DFT results

- Ni3Sn3Bi (Cm): vdW-DF2 volume 22.1 Å³ per atom
- CdHgPBr (No. 25), P = 2 GPa: PBEsol volume 27.7 Å³ per atom
- PtPdSi (No. 216), uniaxially strained by +1.5% along [001]: rev-vdW-DF2 volume 15.6 Å³ per atom
- ScB2N3 (No. 42): rev-vdW-DF2 volume 9.9 Å³ per atom
- B2NAs (P-4m2): PET-OMat-S (machine-learned potential) volume 9.7 Å³ per atom
- BiSbTe3 (No. 8), Cm configuration, 56% heteroatomic pairs: PBE+D3(BJ) volume 32.6 Å³ per atom
- Li6CSe (No. 187): r2SCAN volume 13.4 Å³ per atom
- ReC2 (No. 194): PBEsol volume 9.5 Å³ per atom
- ZrTa7C8 (No. 10): PET-OMAD-S (machine-learned potential) volume 11.1 Å³ per atom
- ordered W0.25Mo0.75N (No. 12), -0.75% (001) biaxial strain: PBE volume 10.0 Å³ per atom
- NaCl-type SnAs: PBE volume 25.0 Å³ per atom
- wurtzite InAs (P63mc), -3% biaxial strain in the (0001) plane: GFN1-xTB (tight binding) volume 27.1 Å³ per atom [lab value: unstrained InAs (F-43m): volume = 27.79 Å³/atom (diffraction)]